Simulation summary

1. Ga2BN2P (Imm2, #44): N12 volume per atom 11.3 Å^3/atom
2. SnBaNa2Cl6 (R3, #146): PET-OMAD-S (machine-learned potential) minimum optical phonon frequency ω_min at the Γ point (imaginary modes negative) 57.87 cm-1
3. Au8NiMnSc2 (I4/mmm, #139): PET-OMat-S (machine-learned potential) minimum optical phonon frequency ω_min at the Γ point (imaginary modes negative) 31.72 cm-1
4. BaZnBO3F (P-6), +2% biaxial strain in the (11-20) plane: RS-DDH calculated E_gap 6.89 eV; vs expt.: unstrained BaZnBO3F (P-6): optical gap = 5.56 eV (UV cut-off)
5. NbCuO3 (C2/m, #12), (001) biaxial strain, ε = -1%: PBEsol volume per atom 13.6 Å^3/atom; vs expt.: unstrained NbCuO3 (C2/m): volume = 13.54 Å³/atom (diffraction)
6. beta-Al2TiO5 (Cmcm): MN15-L calculated E_gap 4.06 eV
7. CaBaB2O5 (C2, #5): SevenNet-0 (machine-learned potential) (remark: without LO-TO splitting) highest Γ-point phonon frequency 1294 cm-1
8. KO2Cl (Cmcm): SevenNet-l3i5 (machine-learned potential) volume per atom 19.5 Å^3/atom; vs expt.: volume = 18.07 Å³/atom (293 K, diffraction)
9. ZnAu2Ni (P4/mmm, #123): LDA density of states within about 0.2 eV of the Fermi energy 0.270 states/eV per atom, mean carrier speed at the Fermi energy 5.330 10⁵ m/s
10. PtCoGeSi (Pmc2_1, #26): TPSS density of states within about 0.2 eV of the Fermi energy 0.227 states/eV per atom
11. ordered NbOI1.5Br0.5 (P1, #1): r2SCAN+D3(BJ)-ATM enthalpy of formation -1.70 eV per atom
12. ZnGeO3 (P-1, #2), at the lattice parameters of ZnTiO3: r²SCAN minimum optical phonon frequency ω_min at the Γ point (imaginary modes negative) 86.76 cm-1, average ε∞ 3.227, zero-frequency electronic refractive index (directional average) 1.796
13. W2NbTaBC (P1, #1): vdW-DF-cx density of states within about 0.4 eV of the Fermi energy 0.384 states/eV per atom
14. Co3FeMn2Si6 (C2/m, #12): LDA density of states within about 0.4 eV of the Fermi energy 0.515 states/eV per atom
15. RbTaF6 (Fm-3m), -1% uniaxial strain along [001]: r²SCAN strain-induced change in total energy 0.320 meV/atom, axial stress under uniaxial loading (tensile positive) -0.404 GPa
16. ordered InP0.5As0.5 (P3m1, #156), (0001) biaxial strain, ε = +2.4%: SevenNet-0 (machine-learned potential) volume per atom 28.7 Å^3/atom
17. BeMgSi2As4 (I-4, #82): PBEsol minimum optical phonon frequency ω_min at the Γ point (imaginary modes negative) 84.64 cm-1
18. InKFr2H2F4 (I4/mmm, #139): r²SCAN crystallographic density Dx 5.577 g/cm3, average nearest-neighbor distance 2.327 Å, a 6.775 Å, c 8.797 Å, mean In-site bond distance (CN = 6) 2.069 Å
19. Hf2Ge (I4/mcm, #140), (001) biaxial strain, ε = -3%: HISS (remark: without LO-TO splitting) highest Γ-point phonon frequency 261 cm-1
20. YSc2GaC (P4/mmm): HSE06 (remark: doubtful: it includes the strain energy of another functional's geometry) enthalpy of formation -0.74 eV per atom
21. YCsTeSe (R3m, #160): PBEsol bulk modulus B 34 GPa
22. CuGa2PSe2 (I-4m2): PBEsol volume per atom 21.0 Å^3/atom
23. BaSeO3 (P21/m): HSE06 calculated minimum vertical band gap 5.256 eV
24. Cu3Ir2Pt (P-6m2, #187), (0001) biaxial strain, ε = +1.5%: r2SCAN+SOC volume per atom 13.6 Å^3/atom